Computed values

When BaCaTiNbO6 (P4mm) is calculated with MACE-MPA-0 (machine-learned potential), the average volume per atom is 13.2 Å3/atom.

We ran GGA-PBEsol on In4AlGaAs6 (Cm) and found that its average volume per atom is 26.2 Å3/atom.

We ran PW91 on V<sub>2</sub>Co<sub>2</sub>SnSi (P-4m2) and found that its average volume per atom is 14.8 Å3/atom.

Experiment gives HfN (Fm-3m) a volume of 11.53 Å³/atom (diffraction). We ran GGA-PBE on δ-hafnium(III) nitride and found that its average volume per atom is 11.7 Å3/atom.